Simulation summary

At the PET-OMat-S (machine-learned potential) level, RbCr5S8 (C2/m, No. 12) (biaxially strained by +1% in the (001) plane) shows an average volume per atom of 19 Å^3/atom. As measured, unstrained RbCr5S8 (C2/m) has a volume of 18.40 Å³/atom (diffraction). At the r2SCAN level, BaLi4P2 (R-3m, No. 166) shows an average volume per atom of 19 Å^3/atom.